Crystal	Space group	Case	Theory	Remark	Volume [Å³/atom]	experimental value
B20 nickel monosilicide	P213	-	GGA-PBEsol	-	11.2	NiSi (Pnma): volume 12.15 Å³/atom (diffraction)
NbPt3	Pm-3m	-0.75% uniaxial strain along [001]	r²SCAN	-	15.7	unstrained NbPt3 (P21/m): volume 15.35 Å³/atom (diffraction)
La2Pd4GaAl3	P-4m2	-2.4% uniaxial strain along [001]	HSE	-	19.6	-
monoclinic Ca2TiSnPN3	Pm	+1.2% (001) biaxial strain	HSE	-	15.0	-
alpha-carbon tetrafluoride	C2/c	-	MACE-MPA-0+D3(BJ) (machine-learned potential)	-	15.2	volume 13.32 Å³/atom (diffraction)
tetragonal In3PAs2	P4/mmm	-	HSE	-	22.5	-
rhombohedral ZnInPTe	R3m	-	CAM-B3LYP	-	27.0	-
RhCo2Ni2Al5	P4/mmm	-	TM	doubtful: the cell isn't fully relaxed	11.8	-
Nb6AlGaC2	Amm2	+1% biaxial strain in the (010) plane	GGA-PBEsol	-	14.8	-
titanium dioxide(B)	-	-	SevenNet-0 (machine-learned potential)	-	12.2	TiO2 (P42/mnm): volume 10.40 Å³/atom (diffraction)
UFeGa5	P4/mmm	-	GGA-PBEsol	-	16.6	-
molybdenum trioxide-II	P21/m	-1.5% (001) biaxial strain	rev-vdW-DF2	-	12.7	unstrained MoO3 (Pnma): volume 12.69 Å³/atom (diffraction)